DFT results

| formula | space group | case | theory | result | observed |
|---|---|---|---|---|---|
| Ag2MnSnS4 | I-42m | - | PBE0-1/3 | calculated largest spacing between adjacent energy levels near the Fermi level 2.613 eV; calculated ε(lowest unoccupied) − ε(highest occupied) 2.613 eV; largest single-site spin moment (m_max) 4.500 Bohr magnetons | Ag2MnSnS4 (monoclinic): band gap 2.0 eV |
| GaAl7P3As5 | Pm | neutral As vacancy (site 4 of 5), 32-atom cell | DD-RSH-CAM | calculated largest spacing between adjacent energy levels near the Fermi level 0.920 eV; calculated ε(lowest unoccupied) − ε(highest occupied) 0.533 eV; largest single-site spin moment (m_max) 0.095 Bohr magnetons | - |
| magnesium zinc arsenide Mg₂ZnAs₂ | P3m1, trigonal | Ga_Zn, 1/6 substitution | HSE | calculated largest spacing between adjacent energy levels near the Fermi level 0.783 eV; calculated ε(lowest unoccupied) − ε(highest occupied) 0.000 eV | - |
| BaRuO4 | P21/c | S substituting for O (site 4 of 4), 1 in 16 | HLE16 | calculated largest spacing between adjacent energy levels near the Fermi level 0.702 eV; calculated ε(lowest unoccupied) − ε(highest occupied) 0.702 eV | - |
| beta-silicon nitride | - | Pd_Si, 1/18 substitution | DFT-LDA | calculated largest spacing between adjacent energy levels near the Fermi level 2.525 eV; calculated ε(lowest unoccupied) − ε(highest occupied) 0.079 eV | undoped Si3N4 (amorphous): band gap 5.0 eV (approximate value) |
| AsIn₆P₅ | Pmm2, orthorhombic | - | DD-RSH-CAM | calculated largest spacing between adjacent energy levels near the Fermi level 1.123 eV; calculated ε(lowest unoccupied) − ε(highest occupied) 1.123 eV | - |
| ZnAs2 | I4122 | - | HSE | calculated largest spacing between adjacent energy levels near the Fermi level 1.086 eV; calculated ε(lowest unoccupied) − ε(highest occupied) 1.086 eV | ZnAs2 (monoclinic, P21/c): band gap 1.05 eV (exciton optical spectroscopy) |
| lanthanum copper hafnium nitride LaCuHf₂N₄ | Cmcm, orthorhombic | Y_La, 1/6 substitution | HSE | calculated largest spacing between adjacent energy levels near the Fermi level 1.030 eV; calculated ε(lowest unoccupied) − ε(highest occupied) 1.030 eV | - |
| Sr3B2O6 | R-3c | Ga substituting for B, 1 in 8 | B3LYP | calculated largest spacing between adjacent energy levels near the Fermi level 5.920 eV; calculated ε(lowest unoccupied) − ε(highest occupied) 5.920 eV | - |
| potassium zinc arsenide KZnAs | P-6m2, hexagonal | P_As, 1/12 substitution | DFT-LDA | calculated largest spacing between adjacent energy levels near the Fermi level 0.252 eV; calculated ε(lowest unoccupied) − ε(highest occupied) 0.252 eV | - |
| indium aluminum arsenide In₅Al₃As₈ | Cm, monoclinic | - | PBEsol0 | calculated largest spacing between adjacent energy levels near the Fermi level 1.686 eV; calculated ε(lowest unoccupied) − ε(highest occupied) 1.686 eV | - |
| gallium aluminum nitride GaAlN₂ | P4/nmm, tetragonal | Al_Ga⁰, 32 atoms/cell | RS-DDH | calculated largest spacing between adjacent energy levels near the Fermi level 3.578 eV; calculated ε(lowest unoccupied) − ε(highest occupied) 3.578 eV | - |